First-principles data

According to r²SCAN+U, CoAcSrO₄ (space group Ama2) has a volume per atom of 13.7 Å³ per atom. At the DFT (r2SCAN) level, Cu₆PdSr₂Si (space group R-3m) shows a volume per atom of 18.6 Å³ per atom. At the DFT (r2SCAN) level, L12 GaPt₃ (space group Pm-3m) shows a volume per atom of 14.9 Å³ per atom. Measurements on GaPt3 (P4/mbm) find a volume of 14.76 Å³/atom (diffraction). According to r²SCAN+rVV10, HoSmNCl₃ (space group C2/m) has a volume per atom of 22.7 Å³ per atom. At the DFT (r2SCAN) level, InCoLa₂ (space group P4/mmm) shows a volume per atom of 27.1 Å³ per atom. At the r²SCAN+U+rVV10 level, MoAs₂O₇ (space group P2₁/c) shows a volume per atom of 13.9 Å³ per atom. In the lab, MoAs2O7 (P21/c) shows a volume of 14.08 Å³/atom (293 K, diffraction). At the DFT (r2SCAN) level, ScSmSi (space group I4/mmm) shows a volume per atom of 23.8 Å³ per atom. As measured, it has a volume of 23.48 Å³/atom (diffraction). At the DFT (r2SCAN) level, SnNi₁₂Ti₃ (space group P4/mmm) shows a volume per atom of 11.7 Å³ per atom.